compound, space group, system, expt., theory, volume [Å³ per atom]
MnAu2, I4/mmm, -, -, PBE, 17
eta2-AlCu, C2/m, +3% biaxial strain in the (001) plane, unstrained AlCu (C2/m): volume 14.03 Å³/atom (diffraction), r2SCAN, 14
ordered AlAs0.5Sb0.5, "R3m, #160", -, -, PBE+D2, 25
Ga4C, "R-3m, #166", -, -, r2SCAN, 15
zinc-blende CuCl, F-43m, +0.75% biaxial strain in the (110) plane, unstrained CuCl (F-43m): volume 19.90 Å³/atom (diffraction), PBE+D3(BJ), 19
silicon, "Pm-3m, #221", -, Si (Fd-3m): volume 20.02 Å³/atom (diffraction), PET-OMAD-S (machine-learned potential), 16
Li2BiVO6, P4/m, -, -, MACE-MPA-0 (machine-learned potential), 12
Ca2Mn2N, "P4/mmm, #123", -, -, PBE, 19
MoCrO3S3, "Pm, #6", -, -, PET-OMAD-S+D3(BJ) (machine-learned potential), 19
PdNiGe4, "R-3m, #166", -, -, PBEsol, 17
TaWN2, Cm, -0.8% biaxial strain in the (001) plane, -, PBEsol, 12
lanthanum hexaboride, "Pm-3m, #221", -, volume 10.26 Å³/atom (diffraction), r2SCAN, 10
LaYRu4Sb4, C2/m, -, -, MACE-MPA-0 (machine-learned potential), 21
tetrataenite (FeNi), -, -, volume 11.49 Å³/atom (diffraction), PBEsol, 11
ordered Ga0.5Al0.5P, "R3m, #160", "(11-20) biaxial strain, ε = +2%", -, PBE, 21
ordered Cd0.25Zn0.75S0.5Te0.5, "P-4m2, #115", "(001) biaxial strain, ε = -0.8%", -, LDA, 24
GeSi3O8, Cmmm, +1.6% biaxial strain in the (001) plane, -, rigid-ion Morse (force field), 9
ordered Ga0.5Al0.5N, "P3m1, #156", "P3m1-ordered, unlike-pair fraction 25%", -, PBEsol, 11
HfSn3O8, "Pm, #6", -, -, PET-OMat-S (machine-learned potential), 14
ordered InGa0.5Al0.5O3, "Cm, #8", -, -, PBE, 12
GeHf2C2Sn, P3m1, -, -, MACE-MPA-0 (machine-learned potential), 19
Sr2HfPbO6, "Fm-3m, #225", external pressure of 5 GPa, -, PET-OMAD-S (machine-learned potential), 14
ordered Hg0.2Cd0.4Zn0.4S, "R3m, #160", "(0001) biaxial strain, ε = +2%", -, CHGNet 0.3.0 (machine-learned potential), 24
hexagonal GeSb4Te7, P-3m1, +1.2% biaxial strain in the (0001) plane, -, r2SCAN+rVV10, 32
Si3As4, "P63/m, #176", -, -, PBEsol, 24
zinc blende ZnS, "F-43m, #216", -, volume 19.78 Å³/atom (diffraction), r2SCAN, 20
CoAl5, "P2/m, #10", "(001) biaxial strain, ε = +1%", -, PBE, 15
ordered Sn0.5Ge0.5O2, "Pnc2, #30", "(001) biaxial strain, ε = +1.5%", -, PET-MAD-S 1.6+D3(BJ) (machine-learned potential), 11
ordered ScIn0.5Ga0.5O3, "P-6m2, #187", -, -, PBEsol, 12
Ti2VTa2C5, "R-3m, #166", "(0001) biaxial strain, ε = +1.5%", -, PET-OMAD-S (machine-learned potential), 10
ordered Ba0.5Sr0.5ZrO3, "P4/mmm, #123", -, -, PBEsol, 14
arsenic, "Pm-3m, #221", -, "As (R-3m): volume 21.52 Å³/atom (299 K, diffraction)", LDA, 19